DFT results

As measured, RbInS2 (C2/c) has a volume of 29.33 Å³/atom (diffraction). At the GGA-PBE level, RbInS2 (space group C2/c) shows a V/N of 31.2 Å^3/atom.
According to B3LYP, GdPd (space group Cmcm, #63) has a μ_spin(Gd) of 7.08 μB.
Experimentally, GdRh (Pm-3m) has a Debye temperature of 198 K (CsCl type, polycrystal, calorimetric, heat pulse calorimetry). At the revPBE+D3 level, CsCl-type GdRh shows a longitudinal sound speed cl of 3.75 km s⁻¹, a S-wave velocity VS of 1.64 km s⁻¹ and a Debye temperature (ΘD) of 204 K.
As measured, Sn (Fd-3m) has a bulk modulus of 42.5 GPa (semiconducting form). According to HSEsol, α-elemental tin has a bulk modulus B0 of 48 GPa.
When AlTi4N3 (P63/mmc) is measured, the highest zone-centre phonon is 592 cm⁻¹ (300 K, Raman scattering). According to OFR2, 413 MAX phase AlTi₄N₃ (remark: without LO-TO splitting) has a maximum zone-center phonon frequency (no LO-TO splitting) of 614 cm^-1.
In the lab, Cs3Sb2Br9 (P-3m1) shows an optical gap of 2.66 eV (powder, exciton absorption peak). According to r²SCAN+D3, Cs3Sb2Br9 (space group P-3m1) has a theoretical energy band gap of 2.07 eV.
In experiments on Mg2Sn (Fm-3m), the shear modulus is 34.2 GPa (single crystal, isotropic average of measured single-crystal elastic constants), the C11 is 82.4 GPa (300 K) and the C12 is 20.8 GPa (sound velocities). According to PBE+D3, antifluorite Mg2Sn (space group Fm-3m) has an orientation-averaged shear modulus G of 30.6 GPa, a tensile modulus (isotropic) of 74.9 GPa, a polycrystalline Poisson's ratio ν of 0.224, an elastic stiffness c11 of 79.0 GPa, an elastic stiffness c12 of 28.3 GPa and an elastic stiffness c13 of 28.3 GPa.
When HfN (Fm-3m) is measured, a = 4.51 Å (cubic, combustion-synthesized powder). At the r²SCAN0 level, B1 hafnium(III) nitride shows a cell length a of 4.512 angstrom.
According to rVV10, potassium hexaboride (space group Pm3̄m, #221) has a V/N of 10.7 Å^3/atom.
Experimentally, CuF2 (P21/c) has a = 3.302, b = 4.56, c = 5.352 Å (295 K, powder X-ray diffraction, on the paper's own axes). At the GGA-PBEsol level, monoclinic copper difluoride shows a cell length a of 3.312 angstrom, a b-axis lattice constant of 4.553 angstrom, a lattice parameter c of 5.294 angstrom and a ∠(a, c) of 119.97 deg.
Experiment gives Ni2P (P-62m) a volume of 11.17 Å³/atom (diffraction). According to GGA-PBE, dinickel phosphide (space group P6̄2m, #189) has a V/N of 11.2 Å^3/atom.
At the vdW-DF-cx level, Sr₂SnS₃F₂ (space group Pnma, #62) shows an E_f of -2.28 eV/atom.
Measurements on TlCl (Pm-3m) find a band gap of 3.2 eV (single crystal, luminescence excitation spectra). At the G₀W₀@r²SCAN level, CsCl-type thallium monochloride (lattice parameters and atomic positions from r2SCAN+rVV10) shows a theoretical energy band gap of 3.64 eV.
In experiments on NiCr2O4 (Fd-3m), the volume is 10.24 Å³/atom (302 K, diffraction). At the LAK level, nickel(II) chromite (space group Fd3̄m, #227) shows a V/N of 10.6 Å^3/atom.
At the r²SCAN+D3 level, cubic rubidium tetrahydridoborate (space group F4̄3m, #216) shows a V/N of 13.5 Å^3/atom.
In the lab, Ga2S3 (γ, F-43m) shows a zone-centre LO phonon of 10.8 THz (298 K, infrared reflectivity). At the r2SCAN meta-GGA level, monoclinic digallium trisulfide (space group Cc, #9) shows a frequency of the highest optical mode at Γ with LO–TO splitting of 432 cm^-1.